DFT results

monoclinic SrPd$_3$Au$_9$ (space group C2/m) was studied in r2SCAN, where its density of states at the Fermi level equals 0.33 per eV per atom.
Within r2SCAN, trigonal SrPtRhO$_6$ (space group P312) is found to have a hole effective mass in the ab plane of 0.73 m_e.
tetragonal CaCu$_2$S$_2$ (space group I4$_1$/amd) was studied in r2SCAN shifted to the HSE06 gap, where its direct-transition absorption onset at α = 1 × 10⁴ cm⁻¹ equals 2.77 eV, its calculated optical absorption onset relative to E$_g$ equals 0.02 eV, its direct-transition absorption onset at α = 10 × 10⁴ cm⁻¹ equals 3.11 eV, its 589 nm absorption coefficient due to k-conserving transitions equals 0.00 per μm and its ideal solar cell efficiency η (thickness L = 0.5 μm, direct absorption) equals 7.4 %.
orthorhombic Ba$_2$SnBi$_2$ (space group Cmc2$_1$) was studied in r2SCAN+rVV10, where its energy separation between the two highest valence bands equals 0.43 eV.
Experiment gives SrO (Fm-3m) a shear modulus of 58.7 GPa (300 K, Hill average of single-crystal elastic constants), a Young's modulus of 142.3 GPa (300 K, Hill average of single-crystal elastic constants), a Poisson's ratio of 0.235 (isotropic average of measured elastic constants), a density of 5.02 g/cm³ and a bulk modulus of 91 GPa (halite, 298 K, isothermal). Within r2SCAN, rock salt SrO (space group Fm$\bar{3}$m) is found to have a G of 59.9 GPa, a Young modulus of 148 GPa, a Poisson ratio of 0.24, a mass density of 5.01 g/cm3, a bulk modulus of 93.8 GPa and a Ranganathan–Ostoja-Starzewski anisotropy index of 0.04.
Rb2USnS4 (space group P2/m) was studied in r2SCAN+rVV10 shifted to the HSE06 gap, where its calculated optical absorption onset relative to E$_g$ equals 0.45 eV, its direct-transition absorption onset at α = 10 × 10⁴ cm⁻¹ equals 2.57 eV, its 589 nm absorption coefficient due to k-conserving transitions equals 0.34 per μm and its ideal solar cell efficiency η (thickness L = 0.5 μm, direct absorption) equals 14.7 %.
Ba2Pt4AgGa3 (space group P-4m2) was studied in r2SCAN, where its average Ba Bader charge equals 1.32 e, its average Pt Bader charge equals -1.03 e, its average Ag Bader charge equals -0.04 e and its average Ga Bader charge equals 0.50 e.
monoclinic BaIn$_2$TiF$_8$ (space group P2/m) was studied in r2SCAN+U, where its energy separation between the two highest valence bands equals 0.99 eV.
orthorhombic CsCdNpTe$_3$ (space group Cmcm) was studied in r2SCAN+rVV10, where its magnetization equals 0.20 T.
Ta4SnB3 (space group P63/mmc) was studied in r2SCAN, where its avg. Im ε$_{inter}$ for λ from 800 to 2500 nm equals 32.
Within r2SCAN, LiTa2Ru3 (space group P4/mmm) is found to have an avg. Im ε$_{inter}$ for λ from 800 to 2500 nm of 23.
Within r2SCAN, monoclinic Mg$_2$ScO$_2$(PO$_4$) (space group C2/c) is found to have a minimum P–O interatomic distance of 1.53 Å, a minimum Mg–O interatomic distance of 2.00 Å and a minimum Sc–O interatomic distance of 2.03 Å.